DFT results

monoclinic CsSiH3 [No. 11] by r2SCAN => calculated energy band gap 2.25 eV
gamma-CuBr [F-43m] by HSE06 => atomic volume 23.6 Å^3/atom [experiment: volume = 23.09 Å³/atom (diffraction)]
tetragonal ordered ZrNbSi0.25Ge0.75 [No. 107] by PBEsol => average DOS within approximately ±0.4 eV of the Fermi level 0.530 states/eV per atom
tetragonal CsMgH2F [No. 123] by DD-PBE0 => calculated energy band gap 4.48 eV